formula  symmetry  system  functional  remark  atomic volume [Å³/atom]  measured
B20 rhodium monogermanide  P213  -  rMS-RPBEl  -  14.4  RhGe (Pnma): volume 15.01 Å³/atom (diffraction)
tetragonal Al2GaInSb4  P-4m2  -  vdW-DF3-opt2  -  30.8  -
orthorhombic RuGe  Pnma  -  OFR2  -  14.6  -
KScS2  P-3m1  -  SCAN  -  23.1  KScS2 (R-3m): volume 22.76 Å³/atom (292 K, diffraction)
NaCdP  P63/mmc  -  PBEsol  -  22.3  -
orthorhombic AgPdSrBa  Amm2  -  PET-OMat-S (machine-learned potential)  -  32.1  -
tetragonal BeK2GeTe4  I-4  (001) biaxial strain, ε = +1%  PBEsol  -  32.8  -
cubic HfAg3KSe4  P-43m  -  GAM  -  33.0  -
rhombohedral PbB2SnO6  R-3  uniaxial strain ε = +3% along [0001]  LAK  -  12.6  -
Bi2O2Se  Immm  -  vdW-DF3-opt2  -  22.7  Bi2O2Se (I4/mmm): volume 18.49 Å³/atom (diffraction)
In3AlAs2Sb2  Pmm2  -  PET-OMAD-S (machine-learned potential)  -  29.9  -
Ba4BiAsO8  Cmmm  +1.5% uniaxial strain along [100]  r2SCAN  -  16.8  -
tetragonal ordered Cs1.5K0.5Se  P-4m2  -  vdW-DF  -  47.8  -
HIrSSe  R3m  -  MS-PBEl  -  19.4  -
GdFe2  Fd-3m  -  r2SCAN  not the ground state  16.5  -
MgCdZn2S4  R3m  -1.2% uniaxial strain along [11-20]  SevenNet-l3i5 (machine-learned potential)  -  22.3  -
trigonal VW2Si2C5  P3m1  -  r2SCAN+SOC  -  11.5  -
orthorhombic RbO2Cl  Cmcm  -  AM05  -  21.3  -
CuInSSe  I212121  -  CHGNet 0.3.0 (machine-learned potential)  -  23.5  -
trigonal MoV5  P-3m1  (0001) biaxial strain, ε = -1.2%  HSE06  -  13.3  -
RuCoAl  Cmcm  +0.8% biaxial strain in the (001) plane  HSE12  -  13.4  -
tetragonal GaReSi  P4/nmm  -  HISS  -  13.4  -
monoclinic Tl2KRbS2  Pm  -  r2SCAN  -  33.3  -
Br3F  Cmc21  at 6 GPa  LDA  -  20.1  -
rhombohedral Au8SeF6  R-3  -  PBEsol  -  15.5  -
orthorhombic InNiRhY  Imm2  -  PBEsol  -  17.2  -
antifluorite dilithium oxide  -  -  PBEsol  -  8.0  volume 8.23 Å³/atom (diffraction)
triclinic ZrTeSe2S2  P-1  -  PET-MAD-S 1.6+D3(BJ) (machine-learned potential)  -  25.3  -
V4ZnCuC2  P-6m2  -  r2SCAN  -  11.6  -
hexagonal ZrHfCSb  P63mc  -  BEEF-vdW  -  17.8  -
monoclinic Mg4PbTe3Se2  C2/m  -  SOGGA  -  24.7  -
wurtzite InAs  P63mc  +0.8% uniaxial strain along [0001]  vdW-DF2  -  32.6  unstrained InAs (F-43m): volume 27.79 Å³/atom (diffraction)